Simulation summary

* TiMoN2 (space group P-6), [1-100] axis strained uniaxially by -0.5%: PET-OMat-S (machine-learned potential) volume per atom 10.5 A^3/atom
* LaPbAlTiO6 (space group P42/mmc), -2% isotropic strain within the (001) plane: DFT-PBEsol volume per atom 11.1 A^3/atom
* monoclinic ZrO2 (space group P21/c), +0.75% biaxial strain in the (001) plane: DFT-PBE volume per atom 12.0 A^3/atom [lab value: unstrained ZrO2 (P21/c): volume 11.72 Å³/atom (diffraction)]
* Fe (space group Im-3m), started as bcc: DFT-PBEsol volume per atom 10.9 A^3/atom [lab value: volume 11.77 Å³/atom (300 K, diffraction)]
* HgZnSTe (space group R3m), +1.5% uniaxial strain along [11-20]: PET-OMat-S (machine-learned potential) volume per atom 28.2 A^3/atom
* HfZr2TiSi8 (space group Cm): DFT (r2SCAN) volume per atom 16.0 A^3/atom
* Li6CS (space group P-6m2), -1.5% isotropic strain within the (0001) plane: AM05 volume per atom 11.9 A^3/atom
* FePdPt2 (space group Pmmm): MACE-MPA-0 (machine-learned potential) volume per atom 14.9 A^3/atom
* AlB3N4 (space group P-6m2), at 2 GPa: MACE-MPA-0+D3(BJ) (machine-learned potential) volume per atom 10.1 A^3/atom
* Tl2TaNbO6 (space group P4/mmm), +3% uniaxial strain along [110]: MACE-MPA-0+D3(BJ) (machine-learned potential) volume per atom 13.7 A^3/atom
* FeCo3O8 (space group R-3): DFT-PBE volume per atom 8.2 A^3/atom
* AuAg3In4 (space group P3m1), +1.6% uniaxial strain along [0001]: DFT-PBEsol volume per atom 20.3 A^3/atom
* Cs2MnVF8 (space group P2/c): PBE+U volume per atom 17.6 A^3/atom
* Cu (copper) (space group Cmcm): GFN1-xTB (tight binding) volume per atom 14.6 A^3/atom [lab value: Cu (Fm-3m): volume 11.81 Å³/atom (diffraction)]
* ordered In0.25Ga0.75Se (space group P3m1): PET-OMAD-S+D3(BJ) (machine-learned potential) volume per atom 23.9 A^3/atom
* CdBiS2Cl (space group Pnma): DFT-PBEsol volume per atom 23.2 A^3/atom [lab value: volume 23.76 Å³/atom (293 K, diffraction)]
* In3P2As (space group P3m1): PBE+D3 volume per atom 27.1 A^3/atom
* TaW2MoS8 (space group Pmm2): GFN1-xTB (tight binding) volume per atom 16.9 A^3/atom
* In3GaSe4 (space group P3m1): PET-OMat-S+D3(BJ) (machine-learned potential) volume per atom 28.2 A^3/atom
* TaHf2VC2 (space group Cm): PET-OMAD-S (machine-learned potential) volume per atom 14.0 A^3/atom
* TiNiSi2 (space group P4/mmm), [001] axis strained uniaxially by +1.6%: DFT-PBE volume per atom 13.0 A^3/atom
* TiSnS3Se (space group P3m1): PET-OMAD-S+D3(BJ) (machine-learned potential) volume per atom 19.8 A^3/atom
* TaNO (space group C2/m), -0.8% biaxial strain in the (001) plane: DFT-PBEsol volume per atom 13.3 A^3/atom [lab value: unstrained TaNO (C2/m): volume 13.51 Å³/atom (diffraction)]
* HfZr2N3 (space group I4/mmm), [001] axis strained uniaxially by +1.6%: SevenNet-0 (machine-learned potential) volume per atom 12.2 A^3/atom